Computed values

Task: estimate the r2SCAN result for TiAg (Pmma) (+2.4% biaxial strain in the (010) plane, other dimensions held).
Answer: mean NN distance 2.905 Å, minimum first-shell distance around Ag 2.905 Å and largest Ag–ligand distance in the first coordination shell 2.976 Å

Q: What does PBEsol give for Zn3SeTe2 (P3m1)?
A: The elastic Debye temperature θ_D is 237.0 K.

Task: estimate the r2SCAN result for Sc3CoIn2 (P4/mmm) (-1.2% biaxial strain in the (110) plane).
Answer: magnetization M 0.10 Bohr magnetons per atom

Q: What does GW (G0W0@HSE06) give for ordered Sn0.25Ge0.75S (Pm) (+2.4% biaxial strain in the (001) plane)?
A: The calculated min. direct gap is 2.094 eV.
Experimentally, Sn0.25Ge0.75S (Pnma) has a smallest direct gap of 1.43 eV (nanostructure, diffuse reflectance).

Q: What does r2SCAN give for KTl2TaO4 (Cm) (-1.5% biaxial strain in the (001) plane, other dimensions held)?
A: The static ε_r is 12.1.

Task: estimate the MACE-MPA-0+D3(BJ) (machine-learned potential) result for VS2IBr (P-1) (remark: doubtful: it relaxed to a cell whose proportions differ from the given one's by over 8%).
Answer: V/N 23.9 Å³ per atom

Q: What does N12 give for Rb3BrI2 (P-3m1)?
A: The min. optical phonon freq. at Γ (imag. as negative) is 30.01 cm⁻¹, the mean electronic dielectric constant ε_∞ is 2.613, the static refractive index n(0) averaged over directions is 1.617 and the n_e − n_o is -0.002.

Q: What does LDA give for TiPd3Zn2 (P4/mmm)?
A: The DOS near E_F (about ±0.4 eV) is 0.558 states/eV per atom and the largest on-site spin moment is 0.000 μ_B.